Computed values

trigonal AlAuBi2Se5 (No. 156) by rev-vdW-DF2 → V/N 24.7 Å³ per atom
NbW3 (R-3m) by GGA-PBEsol → V/N 16.5 Å³ per atom
RbFeNb2O7 (Pmc21) by PBE+U → V/N 13.9 Å³ per atom
orthorhombic silicon carbide (SiC) (No. 38), under biaxial strain of +2% in the (001) plane by GGA-PBEsol → V/N 11.2 Å³ per atom; vs measured: unstrained SiC (R3m): volume 10.36 Å³/atom (diffraction)
hexagonal dinickel germanide (Ni2Ge) (No. 194), at 6 GPa by PET-OMat-S (machine-learned potential) → V/N 11.5 Å³ per atom
B1 strontium selenide, at 1 GPa by rSCAN → V/N 30.2 Å³ per atom; vs measured: SrSe (Fm-3m) at ambient pressure: volume 30.23 Å³/atom (diffraction)
tetragonal Co2PdFe (No. 139), under biaxial strain of +2.4% in the (001) plane by GGA-PBEsol → V/N 12.1 Å³ per atom
rhombohedral NiIrRu2Si8 (No. 160), at 15 GPa by PET-OMAD-S (machine-learned potential) → V/N 13.4 Å³ per atom
orthorhombic Ni3Fe3Si2 (No. 47), under biaxial strain of +1% in the (100) plane by MACE-MPA-0 (machine-learned potential) → V/N 11.3 Å³ per atom
cubic magnesium oxide (MgO) (No. 225), -0.8% uniaxial deformation along [111] by r2SCAN meta-GGA → V/N 9.2 Å³ per atom; vs measured: unstrained MgO (Fm-3m): volume 9.34 Å³/atom (diffraction)
tetragonal Ga2ScYN4 (No. 123) by PET-OMAD-S (machine-learned potential) → V/N 11.4 Å³ per atom
Ni3Sb2O7 (Cmc21) by PBE+U → V/N 11.8 Å³ per atom